Crystal; Space group; Case; observed; Functional; Remark; Result
GeSe2 (germanium(IV) selenide); Fdd2; -1.2% biaxial strain in the (100) plane; unstrained GeSe2 (P21/c): band gap 2.5 eV (crystalline); HSE06; -; theoretical smallest direct gap 2.628 eV
BaC2 (barium dicarbide); C2/c; -; BaC2 (I4/mmm): formation enthalpy -74.9 kJ/mol (298.15 K); GGA-PBEsol; -; E_f 0.1 eV atom⁻¹
SnSr2GeO6; C2/m; -; -; MACE-MPA-0 (machine-learned potential); -; "Voigt–Reuss–Hill shear modulus 67.84 GPa; E_Hill 177.8 GPa; polycrystalline Poisson's ratio ν (Hill average) 0.310; isotropic aggregate V_P 6.346 km s⁻¹; transverse elastic wave velocity in the polycrystal 3.328 km s⁻¹; θ_D from the mean sound velocity 477.0 K"
W8Pt; I4/mmm; at 4 GPa; -; optB88-vdW; -; DOS within ~0.2 eV of E_F 0.814 states/eV per atom
ZnAuRhTa; I-4m2; -; -; PET-OMat-S (machine-learned potential); -; "Voigt–Reuss–Hill shear modulus 40.57 GPa; E_Hill 112.8 GPa; elastic stiffness coefficient c11 186.7 GPa; elastic stiffness coefficient c12 163.0 GPa; elastic stiffness coefficient c13 148.5 GPa; elastic stiffness coefficient c33 277.9 GPa"
rutile tin(IV) oxide; -; -; band gap 3.6 eV (n-type); PBE0; -; theoretical smallest direct gap 3.463 eV
SrAt2; P-3m1; on the lattice of CaAt2; -; HSE06+D3; -; theoretical band-gap energy 3.9 eV
NbSn2; I4/mcm; -; NbSn2 (Fddd): volume 22.12 Å³/atom (diffraction); GGA-PBEsol; -; V/N 22 Å³ per atom
YbAsO4 (ytterbium orthoarsenate); I4_1/amd; -; -; HSE12; 4f levels left out; theoretical smallest direct gap 6.552 eV
C6H16Cu2N2O12; P-1; at 1.5 GPa; C6H16Cu2N2O12 (P-1) at ambient pressure: volume 9.22 Å³/atom (293 K, diffraction); rVV10; -; V/N 9 Å³ per atom
Mo5TiGe2; P-4m2; at 8 GPa; -; r²SCAN; -; DOS within ~0.2 eV of E_F 0.429 states/eV per atom
Ge2HgS2Te; P-3m1; at 3 GPa; -; r²SCAN; -; DOS within ~0.2 eV of E_F 0.168 states/eV per atom